We ran DFT-r2SCAN on C1 Fe3 Ti5 in P4/mmm and found that its bulk modulus K is 131 GPa. We ran DFT-PBEsol on As1 Ru1 V1 in P6̄2m and found that its bulk modulus K is 211 GPa. We ran DFT-r2SCAN on Be3 Co1 Cu2 Fe1 in I4mm and found that its bulk modulus K is 163 GPa. In experiments on TaN (P-6m2), the bulk modulus is 369 GPa (powder, synchrotron XRD in a diamond anvil cell to 41 GPa). We ran DFT-r2SCAN on theta-TaN in P-6m2 (no spin) and found that its bulk modulus K is 361 GPa. We ran r²SCAN+rVV10 on NaMo3Se3 in P63/m and found that its bulk modulus K is 47 GPa. We ran r²SCAN+rVV10 on Cd1 F1 Na1 O1 in P4/mmm and found that its bulk modulus K is 101 GPa. Measurements on BeO (P63mc) find a bulk modulus of 220.1 GPa (298 K, isothermal). When bromellite (BeO) is calculated with r²SCAN+rVV10, the bulk modulus K is 228 GPa. In the lab, F2 Mn1 (P42/mnm) shows a bulk modulus of 88.3 GPa (ultrasonics). We ran r²SCAN+U on F2 Mn1 in R3̄m and found that its bulk modulus K is 69 GPa. We ran DFT-r2SCAN on As3 Sc1 Sr3 in Pnma and found that its bulk modulus K is 41 GPa. When Cs7(CN)Br6 in P1 is calculated with DFT-r2SCAN, the bulk modulus K is 15 GPa. We ran r²SCAN+U on Al3 Ni1 O6 in R3 and found that its bulk modulus K is 246 GPa. When Co2 Ge1 S4 in Pnma is calculated with DFT-r2SCAN, the bulk modulus K is 92 GPa. We ran r²SCAN+U on Fe2 Mg6 Ni3 O12 in P3̄m1 and found that its bulk modulus K is 178 GPa. We ran r²SCAN+U on Cu1 F5 Mo1 in P1̄ and found that its bulk modulus K is 39 GPa. When C2 Hf8 N3 in C2/m is calculated with DFT-r2SCAN, the bulk modulus K is 201 GPa. When ZnO (Fm-3m) is measured, the bulk modulus is 202.5 GPa (powder, 300 K, high-pressure X-ray diffraction). We ran DFT-PBEsol on rock-salt ZnO in Fm3̄m and found that its bulk modulus K is 188 GPa. When Al1 B3 Mo2 O9 in P3̄c1 is calculated with r²SCAN+U, the bulk modulus K is 204 GPa. When ordered Mg₀.₇₅Cd₀.₂₅S in P4̄3m is calculated with DFT-r2SCAN, the bulk modulus K is 60 GPa. We ran DFT-r2SCAN on In2SnTe in Pmma and found that its bulk modulus K is 34 GPa. When O6 Re2 Ru1 in P4₂/mnm is calculated with DFT-r2SCAN, the bulk modulus K is 297 GPa. We ran r²SCAN+U on Fe2 Ga1 O6 V1 in R3 and found that its bulk modulus K is 222 GPa. Experimentally, Mn1 O1 (manganosite, Fm-3m) has a bulk modulus of 142 GPa (adiabatic, compression data refitted with Birch-Murnaghan equation). We ran r²SCAN+U on Mn1 O1 in P6₃/mmc and found that its bulk modulus K is 160 GPa. When H4 Ni1 Ta3 in R3c is calculated with DFT-r2SCAN, the bulk modulus K is 202 GPa. When SbAs in Pnma is calculated with r²SCAN+rVV10, the bulk modulus K is 29 GPa. We ran DFT-r2SCAN on B4 V5 in I4/mmm and found that its bulk modulus K is 257 GPa. We ran r²SCAN+U on Cu8 Ge1 O16 Si3 in C222 and found that its bulk modulus K is 118 GPa. When Co1 Ni2 Zn1 in Fm3̄m is calculated with DFT-r2SCAN, the bulk modulus K is 186 GPa. When Ru3 Ta2 in Pnma is calculated with DFT-r2SCAN, the bulk modulus K is 272 GPa. When ordered Mg₀.₄Cd₀.₆S in Imm2 is calculated with r²SCAN+rVV10, the bulk modulus K is 62 GPa. When Cr1 Mo1 Na2 O4 in P2/m is calculated with r²SCAN+U, the bulk modulus K is 123 GPa. Measurements on As2 Cd1 Ge1 (I-42d) find a bulk modulus of 69.7 GPa. We ran r²SCAN+rVV10 on As2 Cd1 Ge1 in P4̄m2 and found that its bulk modulus K is 62 GPa. We ran DFT-r2SCAN on CrWN2 in Cmcm and found that its bulk modulus K is 264 GPa.